Simulation summary

According to PET-OMat-S (machine-learned potential), Mo₂Ni₂Cu₂AlIr (space group Pmmm) (1 + 1 superlattice) has a formation enthalpy of 0.0 eV per atom. At the rev-vdW-DF2 level, a sheet of MoTe2 (two layers, parallel, Te over a hollow) shows a calculated band gap of 1.0 eV. At the PBE+D3(BJ) level, HfSSe (space group P3m1) shows a single-crystal elastic constant C44 of 12.93 GPa. According to DFT (r2SCAN), Ca2ScReO6 (space group Fm-3m) (remark: doubtful: it includes the strain energy of another functional's geometry) has a formation enthalpy of -2.8 eV per atom. At the DFT (LDA) level, PbCdSeS (space group R3m) shows a hole effective mass (harmonic mean over directions) of 0.414 mₑ. According to DFT-PBEsol, Fe₂CoNiB₄ (space group Pm) (2 + 2 superlattice) has a density of states N(E) averaged over approximately E_F ± 0.4 eV of 0.596 states/eV per atom, a spin polarisation of the electronic states near the Fermi level of -38.37 % and a largest single-site spin moment (m_max) of 0.884 Bohr magnetons. According to DFT-PBEsol, an ultrathin sheet of Tl₂O (two layers, turned 180°, Tl over a deeper Tl) has an interlayer binding energy of the bilayer of 0.164 J/m². According to MACE-MPA-0 (machine-learned potential), Ru₂NiPtGeSi₃ (space group Pm) (1 + 1 superlattice) has a formation enthalpy of -0.5 eV per atom. According to PW91, an ultrathin sheet of VTe₂ (two layers, parallel, Te over a deeper Te) has a density of states N(E) averaged over approximately E_F ± 0.2 eV of 0.601 states/eV per atom, a spin polarisation of the electronic states near the Fermi level of 10.61 % and a largest single-site spin moment (m_max) of 1.155 Bohr magnetons. At the DFT (LDA) level, Ag₂AlGaTe₄ (space group P3m1) (1 + 1 superlattice) shows a formation enthalpy of -0.1 eV per atom. At the MACE-MPA-0+D3(BJ) (machine-learned potential) level, wurtzite GaAs (space group P63mc) shows a bulk modulus K of 76 GPa. In the lab, GaAs (F-43m) shows a bulk modulus of 75.5 GPa. According to DFT (r2SCAN), ordered Cd₀.₂₅Mg₀.₇₅S (space group Cm) has a density ρ of 2.796 g/cm³, an average nearest-neighbor distance ⟨d_NN⟩ of 2.458 Å, a unit cell dimension a of 14.84 Å, a cell parameter along the b axis of 4.057 Å, a c lattice constant of 7.017 Å and a conventional unit cell angle β of 118.2 deg. At the PW91 level, cubic SrTiO3 (space group Pm-3m) shows an electron effective mass of 0.57 mₑ. As measured, it has an electron mass of 1.5 mₑ (a cyclotron mass, at a low temperature, by quantum oscillations, on electron-doped single crystals). According to MACE-MPA-0 (machine-learned potential), Mo₄NiPtAg₂ (space group Pmm2) (2 + 2 superlattice) has a mean atomic volume of 15 Å3/atom. According to DFT-PBE, Al2AsP (space group P3m1) (2 + 2 superlattice) has a calculated band gap of 1.6 eV. At the DFT-PBEsol level, ferroelectric LiTaO3 (space group R3c) shows an electron effective mass of 0.98 mₑ. At the SevenNet-0+D3(BJ) (machine-learned potential) level, KLaHf₂O₆ (space group Pmm2) shows a mean atomic volume of 14 Å3/atom. At the DFT-PBE level, an ultrathin sheet of NbS₂ (two layers, parallel, S over a deeper S) shows an electron work function of 5.5 eV. At the DFT-PBE level, SnSiGe2 (space group P-4m2) shows a mean atomic volume of 26 Å3/atom. At the SCAN level, AlFe₂ (space group Fd3̄m) shows a density of states N(E) averaged over approximately E_F ± 0.4 eV of 0.634 states/eV per atom, a spin polarisation of the electronic states near the Fermi level of -17.98 % and a largest single-site spin moment (m_max) of 2.168 Bohr magnetons. At the r2SCAN+D3(BJ) level, an ultrathin sheet of WSTe (two layers, turned 180°, S over a hollow) shows a unit cell dimension a of 3.348 Å, an average nearest-neighbor distance ⟨d_NN⟩ of 2.523 Å, a thickness d from the bottommost to the topmost atom of 10.13 Å and an interlayer separation d (center to center) of 6.764 Å. According to DFT-PBE, TiWAl2Co2 (space group Imm2) (1 + 1 superlattice) has a formation enthalpy of -0.3 eV per atom. At the DFT-PBEsol level, AgAuYTlO4 (space group P3m1) (1 + 1 superlattice) shows a calculated band gap of 0.0 eV. At the DFT-PBE level, Fe₂Pt₄CuNi (space group Pmma) (2 + 2 superlattice) shows a density ρ of 15.15 g/cm³, an average nearest-neighbor distance ⟨d_NN⟩ of 2.663 Å, a unit cell dimension a of 5.523 Å, a cell parameter along the b axis of 3.642 Å, a c lattice constant of 11.05 Å and an average distance from Ni to its 12 nearest neighbors of 2.692 Å.